- YNiO2 (P4/mmm), on the lattice of LaNiO2: HISS (remark: doubtful) magnetic moment 0.25 μB per atom
- ordered W0.5Mo0.5Ru (P4/mmm): PBEsol elastic constant C13 249.7 GPa, elastic constant C33 460.6 GPa, elastic constant C44 161.2 GPa, Poisson's ratio (Hill average) 0.312, longitudinal speed of sound in a polycrystal 6.025 km/s, transverse speed of sound in a polycrystal 3.151 km/s
- FeCo3 (P4/mmm): RPA@PBEsol (remark: doubtful: it includes the strain energy of another functional's geometry) formation energy -0.03 eV per atom
- Mn2CoGe (P4/mmm), +3% biaxial strain in the (001) plane: BEEF-vdW density of states within about 0.2 eV of the Fermi level 1.043 states/eV per atom, mean Fermi velocity 1.594 10⁵ m/s, spin polarisation near the Fermi level -20.87 %, largest spin moment on one atom 2.656 μB, magnetocrystalline anisotropy (positive for an easy axis) 0.160 meV/atom, magnetocrystalline anisotropy per volume (positive for an easy axis) 2.025 MJ/m³
- BaNa2HfSe4 (I-42m): M06 calculated band gap 4.03 eV
- Zr6CrSb2 (P-62m), -1.5% uniaxial strain along [1-100]: HSE06 calculated band gap 0.00 eV
- MnPd3Zn4 (P4/mmm), -2% biaxial strain in the (001) plane: MACE-MPA-0 (machine-learned potential) energy relative to the unstrained cell 1.124 meV/atom, mean in-plane stress, positive in tension -0.466 GPa
- Sc2SbPO6 (R3m): B3LYP calculated band gap 4.90 eV
- ordered Hg0.25Zn0.75S0.75Te0.25 (R3m), on the lattice of PbZn3S3Te: r2SCAN calculated band gap 0.00 eV
- Ca2GeS3 (C2/c): SOGGA hole mass (harmonic mean over directions) 0.753 m_e, median energy of the optical transitions 4.568 eV
- Ti4PtNiAl6 (Imm2), -0.5% biaxial strain in the (001) plane: r2SCAN+rVV10 volume 14.9 Å³ per atom
- Zr5C4 (R-3m): GAM density of states within about 0.2 eV of the Fermi level 0.443 states/eV per atom
- α-Ti (P63/mmc), +2.25% shear strain between [0001] and [11-20]: PET-OMat-S (machine-learned potential) energy relative to the unstrained cell 1.392 meV/atom, shear stress 0.919 GPa
- CO2 (P4_2/mnm), started as P41212: G0W0+BSE binding energy of the lowest direct exciton 4.692 eV, refractive index at 589 nm with excitons 1.480; vs measured: CO2 (cubic): refractive index 1.4 (at 589 nm, solid CO2)
- Sr3Ta2ZrO9 (P-3m1): revTPSS formation energy -3.02 eV per atom
- ZrTaSn2S8 (P2/m): HSE06+D3(BJ) calculated band gap 0.00 eV
- RbNa2AgO2 (I4/mmm): PBEsol bulk modulus 40 GPa
- EuZnIn (Imm2), +1.6% biaxial strain in the (001) plane: PBEsol lattice constant a 4.817 Å, lattice constant b 7.618 Å, lattice constant c 7.929 Å, density 7.583 g/cm³, mean distance to the nearest neighbour 2.907 Å, shortest distance from In to its first shell of neighbours 2.733 Å
- ordered Mg0.25Cd0.25Zn0.25Hg0.25Se (Pmm2): SCAN+rVV10 volume 26.3 Å³ per atom
- KNaNpCl6 (Cm): r2SCAN largest spin moment on one atom 3.073 μB
- LaTiP2 (R-3m): PBEsol density of states within about 0.2 eV of the Fermi level 0.540 states/eV per atom, mean Fermi velocity 4.205 10⁵ m/s
- Hf5N4 (R-3m): r2SCAN density of states within about 0.2 eV of the Fermi level 0.435 states/eV per atom
- C10H6N4O4 (Fmmm), at 1 GPa: r2SCAN+D3(BJ) volume 9.0 Å³ per atom; vs measured: C10H6N4O4 (Fmmm) at ambient pressure: volume 9.86 Å³/atom (293 K, diffraction)
- ordered Cs0.4Na0.6Br (C2/m), on the lattice of Rb2Na3Br5: RS-DDH calculated smallest direct gap 6.899 eV